r2SCAN predicts that Ca3Hf2N6Sn [C2/m, monoclinic] has a S-wave velocity of the polycrystalline material of 4.120 km s⁻¹ and a Debye temperature derived from elastic moduli of 575.9 K.
DD-r²SCANH gives HgMg2S6Zn3 [Cm, monoclinic] a calculated largest gap near E_F of 3.360 eV and a calculated electronic gap between occupied and empty levels of 3.360 eV.
r²SCAN+rVV10 gives Ta substituting for Zr (next to 3 C and 3 N) in Zr2TiCN2 [P3m1] (1 in 8) a density of electronic states g(E) within roughly 0.4 eV on either side of the Fermi level of 0.328 states/eV per atom.
PBEsol predicts that the point defect Sb_{Bi} in BiNaO6Zr2 [R3, rhombohedral] (1 in 4) has a calculated largest gap near E_F of 3.013 eV and a calculated electronic gap between occupied and empty levels of 3.013 eV.
HSE12 predicts that Al2SSi [I-42d, tetragonal] has a conduction-band effective mass of 0.33 m_e.
HSE06 predicts that the (10-10) surface of CmCl3 [P63/m] (19.1 Å film) (remark: doubtful: it includes the strain energy of another functional's geometry) has a specific surface energy of 0.1 J/m².
r²SCAN+SOC predicts that the (10-10) surface of Sr3RhIn3Sn2 [P-62m] (6.7 Å film) (remark: doubtful: it includes the strain energy of another functional's geometry) has a specific surface energy of 0.8 J/m².
HSE06 predicts that the point defect Cd_{Al} in gamma titanium monoaluminide (1 in 16) (remark: doubtful) has an energy of substitution of 1.1 eV.
HSE06 gives the neutral point defect V_{Ga} (next to 2 As and 2 Sb) in Al6As5Ga2Sb3 [Cm, monoclinic] (32-atom cell, from the pure elements) (remark: doubtful: it includes the strain energy of another functional's geometry) an E_form of 3.4 eV.
PBEsol predicts that Cu2MgPd3 [P-3m1, trigonal] has a lowest q = 0 optical phonon frequency ν_opt (minus sign if imaginary) of 97.76 cm^-1.
PBEsol predicts that CoCrP(001) [Pnma, orthorhombic] (13.1 Å film) has a density of electronic states g(E) within roughly 0.2 eV on either side of the Fermi level of 0.924 states/eV per atom, a spin polarization around the Fermi energy of 21.10 % and a largest atomic spin magnetic moment of 2.597 μ_B.
PBEsol predicts that BiLa3NP(001) [P2_1/m, monoclinic] (9.3 Å film) has a specific surface energy of 0.7 J/m².
HISS+SOC gives the neutral point defect Te_{S} (site 2 of 2) in ordered ZnS0.75Te0.25 [P-4m2, tetragonal] (32-atom cell) a calculated largest gap near E_F of 2.350 eV and a calculated electronic gap between occupied and empty levels of 2.350 eV.
LDA gives Ba2CuZn(010) [Amm2, orthorhombic] (14.0 Å film) a density of electronic states g(E) within roughly 0.2 eV on either side of the Fermi level of 0.664 states/eV per atom.
rVV10 gives BrIS2Sc2 [Pmm2, orthorhombic] a lowest q = 0 optical phonon frequency ν_opt (minus sign if imaginary) of 58.53 cm^-1.
PBEsol gives Ba2Bi2Zn [Cmc2_1, orthorhombic] a cell volume per atom of 37 Å³ per atom. When Ba2Bi2Zn (Ibam) is measured, the volume is 36.96 Å³/atom (200 K, diffraction).
PET-MAD-S 1.6 (machine-learned potential) predicts that a neutral Zn vacancy in Sc4PdZnAl2 [R-3m] (32-atom cell, from the pure elements) has an E_form of 1.7 eV.
rVV10 gives Si substituting for In in Bi2Te3-type In2Te3 [R-3m] (1 in 14) an energy of substitution of 1.0 eV.
r2SCAN gives Co2FeNi [P4mm, tetragonal] (remark: doubtful: it includes the strain energy of another functional's geometry) a formation energy of 0.0 eV/atom.
r2SCAN predicts that Ag2MgSe4Ti(100) [I-4, tetragonal] (11.8 Å film) has a calculated electronic band gap of 1.6 eV.
r²SCAN+D3(BJ)-ATM gives the point defect Nb_{Ti} in tistarite (dititanium trioxide) (1 in 16) a density of electronic states g(E) within roughly 0.4 eV on either side of the Fermi level of 0.528 states/eV per atom.
r2SCAN predicts that ZnFePO5 [P-1] has a unit cell dimension a of 5.449 Å, a unit-cell edge length b of 5.449 Å and a lattice constant c of 7.005 Å.
r2SCAN gives Ag substituting for Pd in ScPdNi2 [P4/mmm] (1 in 8) (remark: doubtful: the average over energy may be far from the value at the Fermi level itself, and can even change the other way) a spin polarization around the Fermi energy of -53.30 %.
PET-OMAD-S (machine-learned potential) predicts that the neutral point defect V_{W} (site 3 of 3) in C6NbTa2W3 [Cm, monoclinic] (24-atom cell, from the pure elements) has an E_form of 5.9 eV.